crystal	space group	theory	average volume per atom [Å^3/atom]	observed
WIrGe	F-43m	LDA	17	-
Ga1 La1 Ni1	C2/m, monoclinic	r²SCAN+rVV10	20	Ga1 La1 Ni1 (P21/c): volume 20.64 Å³/atom (diffraction)